Simulation summary

With PBEsol, at 300 K with vibrations, we obtain for LaRe2Si2 (Imma) a volume at 300 K with vibrations by PBEsol of 18.24 Å³ per atom. When it is measured, the volume is 18.08 Å³/atom (diffraction).

Calculations on InZrS3Cl (P21/m) with r²SCAN yield an energy of formation of -1.39 eV/atom.

Calculations on cubic actinium nitride (AcN) (Fm-3m, no. 225) (start: HSE06) with G0W0@HSE06 yield a least direct gap by G0W0 from HSE06 of 0.82 eV and an excess of the least direct gap over the band gap by G0W0 from HSE06 of 0.00 eV.

Calculations on Al5C3N (P63mc) with r²SCAN yield a shear modulus of 123.6 GPa and a Young's modulus of 301 GPa.

Calculations on rhombohedral B1 F1 Hg3 O3 (R3m, no. 160) with r2SCAN+rVV10 yield a net moment of 0.00 μB/atom.

With r2SCAN+rVV10, we obtain for delta-cesium tin iodide a mean electron mass of 0.64 m_e.

With r2SCAN+rVV10, we obtain for tetragonal Ag1 Ga1 Te4 Zn2 (I-4, no. 82) an energy of formation of -0.40 eV/atom.

With GGA-PBEsol, we obtain for Ti₂CdC MAX phase (wavelength: 800, thickness: 10) a yellowness b* of -4, a chroma C* of 4, a share of sunlight that a flat surface absorbs of 47 %, a transmittance of daylight through a film 10 nm thick of 33 %, a width of the hyperbolic range of photon energy of 0.00 eV and a contrast of the reflectance between polarisations at 800 nm of 0 points.

Calculations on trigonal Hf3 Tc2 Zn1 (P-3m1, no. 164) with isotropic Eliashberg theory in r2SCAN yield a superconducting temperature by isotropic Eliashberg theory of 0.0 K.

With r²SCAN, we obtain for jadeite (NaAlSi₂O₆) a static permittivity of 7.1. Experiment gives it a static permittivity of 10 (jadeite, 298 K).

Calculations on Na3HO (R3c) with the Bethe-Salpeter equation (on r2SCAN's bands) yield a binding energy of the lowest singlet exciton by the Bethe-Salpeter equation of 1.102 eV, a height of the first bright exciton above the lowest singlet of 0.000 meV, a total oscillator strength of the first bright exciton of 2.57 per nm³, a best-polarised oscillator strength of the first bright exciton of 7.7 per nm³ and a height of the lowest singlet exciton above the lowest triplet of 292.6 meV.

Calculations on hexagonal Ag5 Ba1 (P6/mmm, no. 191) with r²SCAN yield a width of the clear window above the lowest plasmon of 0.00 eV, a width of the hyperbolic range of photon energy of 0.00 eV, a chroma C* of 7, a lightness L* of 88, a redness a* of -1 and a yellowness b* of 7.

With r2SCAN, an upper bound, we obtain for rhombohedral ordered NaCaBr₁.₅Cl₁.₅ (R3, no. 146) a depth of the polar well of 36.2 meV per atom and a barrier to reversing the polarisation of 36.2 meV per atom.

With r2SCAN+rVV10, we obtain for tetragonal ordered K₀.₂Na₀.₈I₀.₈Cl₀.₂ (I4/m, no. 87) (remark: without LO-TO splitting) a top optical phonon of 168 cm-1.

Calculations on tetragonal Be1 Ge1 O4 Pb1 (I-4, no. 82) with HSE06 yield a calculated least direct gap of 5.03 eV and a density of 6.16 g/cm³.

Calculations on orthorhombic As3 In2 Na3 (Pmmn, no. 59) with r²SCAN yield an energy of formation of -0.51 eV/atom.

Calculations on triclinic B6 Rh2 Ru4 Ta3 (P1, no. 1) with r²SCAN yield an energy above competing phases of 11 meV/atom and a states at Fermi level of 0.51 per eV per atom.

Calculations on NaAg2BiF6 (Fm-3m) with HSE06 yield a calculated band gap of 2.79 eV.

Calculations on orthorhombic Ir1 Pt1 W1 (Pnma, no. 62) with r²SCAN yield a density of 21.23 g/cm³, an energy above competing phases of 67 meV/atom, a cohesive energy of 7.20 eV/atom and a states at Fermi level of 0.61 per eV per atom.

Calculations on ScAuBe (Pnma) with r²SCAN yield a net moment of 0.00 μB/atom.

With DD-r2SCANH with spin-orbit coupling, we obtain for CsHTe·H2O (P1) a calculated band gap of 4.94 eV.

Calculations on tetragonal N2 Sr1 Ti1 (P4/nmm, no. 129) with r²SCAN yield a static permittivity of 25.1.

With r2SCAN+D4, we obtain for rhombohedral C1 Nb2 Se2 (R-3m, no. 166) a net moment of 0.00 μB/atom.

With r2SCAN+rVV10, we obtain for CsSn2Br5 (I4/mcm) a net moment of 0.00 μB/atom.

With r²SCAN, we obtain for V8Al3B6 (Cmmm) a density of 5.04 g/cm³, an energy above competing phases of 61 meV/atom, a cohesive energy of 5.70 eV/atom and a states at Fermi level of 0.45 per eV per atom.

Calculations on HfIrH3 (Cmcm) with r²SCAN yield a highest vibration at Γ, without the longitudinal shift of 1818 cm⁻¹, a lowest optical vibration of 79 cm⁻¹ and a frequency of H in step with its own copies of 1098 cm⁻¹.

Calculations on rhombohedral La1 O4 Pa1 (R-3m, no. 166) (temperature: 300) with r²SCAN yield a lattice thermal conductivity in its best direction at 300 K by the Boltzmann equation in r2SCAN of 10.05 W/(m K), a lattice thermal conductivity in its worst direction at 300 K by the Boltzmann equation in r2SCAN of 9.33 W/(m K), a ratio of the best direction's lattice thermal conductivity to the worst's at 300 K by the Boltzmann equation in r2SCAN of 1.08, a mean lattice thermal conductivity with one isotope of each element at 300 K by the Boltzmann equation in r2SCAN of 9.57 W/(m K), a mean width of the phonons, as a share of their frequency, at 300 K by the Boltzmann equation in r2SCAN of 1.9 % and a share of the lattice thermal conductivity that is tunnelling between modes at 300 K by the Boltzmann equation in r2SCAN of 3 %.

With linear response in PBEsol, we obtain for hexagonal La1 P1 Rh1 (P6₃/mmc, no. 194) an electron-phonon coupling λ of 1.56. In experiments on La1 P1 Rh1 (I41md), the electron–phonon coupling constant is 0.52.

Calculations on orthorhombic Na1 Sn1 (Cmcm, no. 63) with r²SCAN yield a volume of 27.7 Å³/atom. In the lab, Na1 Sn1 (I41/acd) shows a volume of 29.73 Å³/atom (diffraction).

With r2SCAN+rVV10, we obtain for trigonal Al5 As1 O9 (P-3, no. 147) a net moment of 0.00 μB/atom.

Calculations on trigonal cesium hexafluorozirconate (Cs₂ZrF₆) (P-3m1, no. 164) with r2SCAN, of the electrons alone, at long wavelengths yield a refractive index of 1.501 and a birefringence of 0.025.

Calculations on hexagonal ordered LiSrSb₀.₅P₀.₅ (P-6m2, no. 187) with DD-r2SCANH with spin-orbit coupling yield an excess of the least direct gap over the band gap by DD-r2SCANH of 0.27 eV.